DFT results

Crystal, Space group, Case, experimental value, Theory, Remark, Result
Pt3Ba2, -, "(110)-oriented film, film thickness ~7 Å", -, rev-vdW-DF2, -, calculated band gap 0.00 eV
cubic Fe2HfGe, "Fm-3m, cubic", -, -, PBEsol+DMFT, -, largest local d moment surviving at long times in the paramagnet 0.058 μ_B; instantaneous d-shell moment (maximum over sites) 1.615 μ_B
tetragonal RhCo5Zr2Ti4, "I4/mmm, tetragonal", -, -, MACE-MPA-0 (machine-learned potential), -, average volume per atom 14.5 Å^3/atom
Rb3LaCl6, C2/m, "(010) surface, 12.0 Å film", -, HSE, -, average nearest-neighbour interatomic distance 2.918 Å; film thickness (nucleus to nucleus) 11.51 Å; separation of the closest pair of atoms 2.702 Å
hexagonal AlMo2Nb2C3, "P63/mmc, hexagonal", "P_C (next to 3 Mo and 3 Nb), doped with 16.7% phosphorus", -, HSE, -, N(E) within ~0.4 eV of E_F 0.421 states/eV per atom
monoclinic BiSb3S2Se4, "Pm, monoclinic", -, -, r2SCAN+D3(BJ)+SOC, -, E_form -0.28 eV atom⁻¹
tetragonal In4AgY5, "P4/mmm, tetragonal", -, -, GGA-PBEsol, -, frequency of the lowest Γ-point optical mode (negative values denote imaginary frequencies) 43.11 cm-1
tetragonal Cu2AuPd5, "I4/mmm, tetragonal", -, -, HSE, -, N(E) within ~0.4 eV of E_F 0.551 states/eV per atom
triclinic ZnN6, "P1, triclinic", "Ge_Zn, 1 out of 4", -, GGA-PBEsol, -, calculated maximum bandgap in the neighbourhood of the Fermi energy 2.838 eV; calculated energy gap between occupied and unoccupied states 2.838 eV
monoclinic GeCu2O4, "C2/c, monoclinic", -, "GeCu2O4 (I41/amd): ordered moment 0.89 μB (for Cu, roughly, at 2 K, by neutron diffraction, on a powder)", LDA+U, -, largest on-site spin moment 0.642 μ_B
NaLa2RuO6, P21/c, "Ca substituting for Na, 1 in 4", -, r2SCAN+D3(BJ)-ATM, not the ground state, energy of substitution -2.55 eV
tetragonal Sn6Fe4Mg(1 0 0) surface, "I-42m, tetragonal", film 9.8 angstroms in thickness, -, BEEF-vdW, -, net magnetization 0.77 μ_B/atom